Computed values

Crystal	Symmetry	Case	Functional	Remark	Result	experimental value
Ge4C	R3m	-	DFT-HSE06	-	V/N 18.4 Å^3/atom	-
HgScAu2Si2	P-6m2	+1.5% biaxial strain in the (0001) plane	r2SCAN+SOC	-	V/N 18.5 Å^3/atom	-
CdGe2O5	C2/c	-	DFT-HSE06	-	formation enthalpy -1.57 eV/atom	-
KAg3HfSe4	P-43m	-	DFT-PBEsol	-	V/N 28.9 Å^3/atom	-
Ti2NiAg	P4mm	-	DFT-r2SCAN	-	electronic density of states near the Fermi level (within about 0.2 eV) 0.583 states/eV per atom; ⟨v_F⟩ 3.490 10⁵ m/s	-
Zr3TiAg2Cu2	I4mm	-	PET-OMat-S (machine-learned potential)	-	isotropic shear modulus μ (Hill approximation) 43.33 GPa; E_Hill 114.3 GPa; maximum zone-centre phonon frequency ω_max of the modelled cell 236.8 cm-1; ΔE_mix vs. P4mm Ti2AgCu and P4mm Zr2AgCu 18.95 meV atom⁻¹; Poisson's ratio (Hill) 0.320; speed of sound (longitudinal, polycrystalline) 4.638 km/s	-
AgAlSeTe	I212121	-	PET-OMat-S (machine-learned potential)	without LO-TO splitting	highest Γ-point phonon frequency 332 cm-1	-
wurtzite BAs	P63mc	-	PET-OMAD-S+D3(BJ) (machine-learned potential)	-	directionally averaged lattice thermal conductivity κ_L at 300 K 638.6 W/m·K; phonon thermal conductivity κ_ph in the plane normal to c at 300 K 652.6 W/m·K; κ_L along the c axis at 300 K 610.6 W/m·K; direction-averaged lattice contribution to the thermal conductivity at 300 K with every element isotopically pure 693.3 W/m·K	BAs (zincblende, F-43m): thermal conductivity = 1300 W/(m K) (single crystal, 298 K), thermal conductivity = 1000 W/(m K) (single crystal, grown by chemical vapor transport), thermal conductivity = 1300 W/(m K) (single crystal, 298 K, nearly defect-free)
CaLa2Mg	P4mm	on the lattice of CaLa2Zn	DFT-PBEsol	-	resistivity–mean free path product in the basal plane 13.82 10⁻¹⁶ Ω m²; bulk resistivity × MFP, c direction 19.76 10⁻¹⁶ Ω m²	-
YScCSe	P63mc	-	DFT (LDA)	-	electronic density of states near the Fermi level (within about 0.2 eV) 0.097 states/eV per atom	-
MgHgS2	P-4m2	-	DFT-PBEsol	-	a-axis lattice constant 4.113 Å; lattice constant c 5.653 Å; D_calc 5.018 g cm⁻³; nearest-neighbor distance averaged over all atoms 2.472 Å; minimum first-shell coordination distance d_min of Mg 2.447 Å; longest Mg–X distance (X = first-shell neighbor) 2.447 Å	-
LuFCl2	C2/c	at 8 GPa	PBEsol+D3	-	calculated energy gap 4.78 eV	-
SrCu2S2	I4/mmm	-	PBEsol0	-	calculated energy gap 2.80 eV	-
ZrTiSn	P4/nmm	-	optB88-vdW	-	formation enthalpy -0.44 eV/atom	-
Li2Cu	I4/mmm	-	DFT-HSE06	without LO-TO splitting	highest Γ-point phonon frequency 338 cm-1	-
Ba2LaPdO6	Fm-3m	-	DFT-PBEsol	-	Poisson's ratio (Hill) 0.349; speed of sound (longitudinal, polycrystalline) 5.332 km/s; polycrystalline shear wave velocity 2.569 km/s; Debye characteristic temperature from elastic data 346.2 K	-
Sr2ZnAs2	P3m1	-	DFT-PBEsol	-	K_0 38 GPa	-
LaZrNi4Ga2	P-6m2	-	r2SCAN+rVV10	-	electronic density of states near the Fermi level (within about 0.2 eV) 0.702 states/eV per atom	-
Na2POF5	Imm2	-	PBEsol+D3(BJ)	doubtful: it includes the strain energy of another functional's geometry	formation enthalpy -2.58 eV/atom	-
ZrTaHf2	Fm-3m	-	optB88-vdW	-	formation enthalpy 0.15 eV/atom	-
Fe8Co2InSn	I4/mmm	-	DFT (LDA)	-	electronic density of states near the Fermi level (within about 0.4 eV) 1.123 states/eV per atom; DOS spin polarization near E_F -34.98 %; max. atomic spin moment m_s 2.550 Bohr magnetons	-
Ta3TiW4	P4/mmm	-	DFT-r2SCAN	-	formation enthalpy -0.03 eV/atom	-
Rb2SCl6	Fm-3m	+0.5% uniaxial strain along [111]	DFT-PBEsol	-	V/N 26.5 Å^3/atom	-
Ag2SiS3	Cmc21	-	DFT-PBEsol	-	K_0 64 GPa	-
NiAsS	Pmn21	-	DFT-r2SCAN	-	V/N 15.7 Å^3/atom	NiAsS (P213): volume = 15.28 Å³/atom (diffraction)
PdNi2Al	P4/mmm	at 5 GPa	HSE12	doubtful: the cell isn't fully relaxed	V/N 12.4 Å^3/atom	-
MgPb3Sn2Te6	C2/m	-	HISS	-	calculated minimum vertical band gap 1.015 eV	-
KGaF4	P4/mmm	-	DFT-r2SCAN	-	formation enthalpy -2.98 eV/atom	-
MgCu2SiS2Se2	Fmm2	-	RS-DDH	-	calculated minimum vertical band gap 2.447 eV	-
In2Ga2AsSbP2	Pm	-	DFT-HSE06	-	calculated minimum vertical band gap 0.657 eV	-
Cu3Ir4Ga2	P-3m1	-	DFT-HSE06	-	V/N 13.2 Å^3/atom	-
NaLiTeO4	I-4	+2.4% uniaxial strain along [110], other dimensions held	evGW0@r2SCAN	-	calculated energy gap 6.79 eV	-